rhombohedral Cu$_2$InAlO$_4$ (R-3m), Hg substituting for In, 1 in 4 by PET-OMat-S (machine-learned potential) -> ΔE$_{sub}$ 3.91 eV
cubic Ti$_2$C (dititanium carbide) (Fd-3m) by PBE -> electronic density of states near the Fermi level (within about 0.4 eV) 0.547 states/eV per atom
monoclinic MgPb$_3$I$_8$ (P2/m), 2D form, 2 layers by HSE06@PBE -> EA 3.35 eV
Al3InN4 (Pm-3m), neutral In vacancy, 32-atom cell, from the pure elements by PBE+D3(BJ) (remark: doubtful: it includes the strain energy of another functional's geometry) -> ΔE$_f$ 1.88 eV
monoclinic HfZrO$_4$ (HZO) (P2$_1$), (0 0 1)-oriented surface, 15.9 Å film by HSE06@PBE -> calculated smallest direct gap 4.251 eV
monoclinic Al$_8$Te$_2$Se$_3$S$_3$ (Cm), 2D form, 2 layers by r2SCAN+D3(BJ) (remark: doubtful) -> EA 3.82 eV
(1 0 0) tetragonal MgTe$_3$ surface (P-42$_1$m), 15.5 Å film by r2SCAN (remark: doubtful: the cells may differ in a second way, such as a distortion that only some of them made, so their differences needn't come from the stated change) -> EA 5.17 eV
monoclinic Ti$_2$SiGe (P2/m), neutral Si antisite on the Ge site, 24-atom cell, from the pure elements by r2SCAN -> ΔE$_f$ -0.10 eV
trigonal LiMg$_2$ (P-3m1), Pb substituting for Mg (next to 12 Mg), 1 in 16 by PBE (remark: doubtful) -> ΔE$_{sub}$ -0.29 eV
SnPtS2Se2 (C2/m), sheet, 2 layers by PBE+D3(BJ) -> mean nearest-neighbour distance 2.481 Å, thickness between the outermost atoms 8.865 Å, mean interlayer spacing ⟨d⟩ 5.708 Å
(1 1 0) zinc-blende SiGe surface, 5.9 Å film, hydrogen-capped by r2SCAN -> valence band maximum below the vacuum level 4.87 eV
Fe3Ni (Fm-3m), (110) surface, 7.9 Å film by LDA -> electron work function 4.91 eV
(0001) hexagonal ScZn$_3$ surface (P6$_3$/mmc), 4.4 Å film by AM05 -> electron work function 3.61 eV
tetragonal HfTiN$_2$ (P4/mmm), under +2% of biaxial strain in the (001) plane by PBEsol -> lattice parameter a 3.158 Å, c lattice constant 4.328 Å
trigonal InGa$_3$Al$_2$Sb$_6$ (P3m1), neutral vacant Sb site (site 5 of 6), 36-atom cell, from the pure elements by PBE (remark: doubtful: it includes the strain energy of another functional's geometry) -> ΔE$_f$ 2.69 eV
Rb₂AgInCl₆ double perovskite by PBE (remark: doubtful: it includes the strain energy of another functional's geometry) -> E$_f$ -1.38 eV atom⁻¹
tetragonal HfO$_2$ (hafnium oxide) (P4$_2$/nmc), (1 0 0)-oriented surface, 5.3 Å film by LAK -> valence band maximum below the vacuum level 4.94 eV
(0001) rh-indium oxide surface, 9.7 Å film by PBEsol+D3(BJ) -> valence band maximum below the vacuum level 6.58 eV; vs experiment: In2O3 (Ia-3): ionisation energy 8.15 eV
MnP-type nickel germanide by PBEsol -> volume 13.1 Å³ per atom; vs experiment: volume 13.40 Å³/atom (diffraction)
(1 1 0) bcc strontium surface, 6.6 Å film by PBEsol (remark: doubtful) -> electronic density of states near the Fermi level (within about 0.2 eV) 1.152 states/eV per atom
(1 1 0) tetragonal Ta$_3$Mo$_3$N$_4$ surface (P4mm), 4.3 Å film by SevenNet-l3i5 (machine-learned potential) -> surface energy γ 1.66 J m⁻²
CsCl-type AlNi, Ge substituting for Al, 1 in 16 by AM05 -> electronic density of states near the Fermi level (within about 0.4 eV) 0.432 states/eV per atom
(1 0 0) tetragonal AgCu$_2$Cl$_3$ surface (I-4m2), 5.7 Å film by HSE06 -> calculated smallest direct gap 2.706 eV
(11-20) rhombohedral Mg$_3$ZnS$_4$ surface (R-3m), 3.6 Å film by PBEsol -> mean nearest-neighbour distance 2.391 Å, height difference between the highest and lowest nuclei in the film 2.253 Å, smallest interatomic separation 2.316 Å
Nb3WSi8 (Immm), neutral Nb vacancy (site 1 of 2), 36-atom cell, from the pure elements by r2SCAN -> ΔE$_f$ 4.70 eV
rhombohedral Si$_2$GeSn (R3m), neutral interstitial Si, 52-atom cell, from the pure elements by PET-OMat-S (machine-learned potential) -> ΔE$_f$ 2.50 eV
tetragonal GaAl$_2$Sb$_3$ (I-4m2), Ge substituting for Sb (next to 4 Al), 1 in 15 by r2SCAN -> lattice parameter a 4.351 Å, c lattice constant 18.32 Å, mean dopant-site bond length (CN = 4) 2.475 Å, volumetric strain based on volume per atom -1.519 %
orthorhombic AgCuS (silver copper sulfide) (Cmcm), (0 1 0)-oriented surface, 13.5 Å film by PBEsol -> valence band maximum below the vacuum level 4.84 eV
(11-20) trigonal Ga$_2$AlSb$_3$ surface (P3m1), 8.6 Å film by HSE06@PBE -> valence band maximum below the vacuum level 4.93 eV
(10-10) trigonal Hf$_2$ZrC$_3$ surface (P-3m1), 8.6 Å film by PBE -> electronic density of states near the Fermi level (within about 0.2 eV) 0.645 states/eV per atom
cubic Si$_4$Ge$_3$C (P-43m), In substituting for Si, 1 in 16 by PBE -> electronic density of states near the Fermi level (within about 0.4 eV) 0.172 states/eV per atom
Ta4InTe4Se4 (F-43m) by LDA (remark: doubtful: it includes the strain energy of another functional's geometry) -> E$_f$ -0.52 eV atom⁻¹